At the PBEsol+DMFT level, ordered Na$_{0.5}$Li$_{0.5}$VS$_{2}$ in #164 shows a largest lasting moment of a d shell in the paramagnet of 0.030 μB and a largest instantaneous moment of a d shell of 1.821 μB.
In the lab, PbMoO4 (I41/a) shows a volume of 14.90 Å³/atom (diffraction). According to r²SCAN, PbMoO$_{4}$ in #141 has a volume of 17 Å³ per atom.